Crystal & Symmetry & System & Functional & Result & measured \\
\hline
zirconium(IV) oxide & - & (100)-cut slab, approx. thickness 8 Å, Se instead of the outermost O & HSE06@PBE & calculated VBM–CBM gap 3.0 eV & - \\
LiMgVO₄ (lithium magnesium vanadium oxide) & Cmcm & - & DFT (PBE) & static dielectric constant κ 10 & static permittivity = 9.1 (microwave dielectric measurement) \\
CdZn₄S₄Se & Imm2 & neutral Zn vacancy (V_{Zn}) (site 4 of 4), 30-atom host supercell, chemical potentials taken from the elemental phases & MACE-MPA-0 (machine-learned potential) & formation energy E_f 3.5 eV & - \\
RuIrO₄ (ruthenium iridium oxide) & Cmmm & (010) surface plane, thickness t = 12.6 Å & DFT (PBEsol) & electron work function 5.9 eV & - \\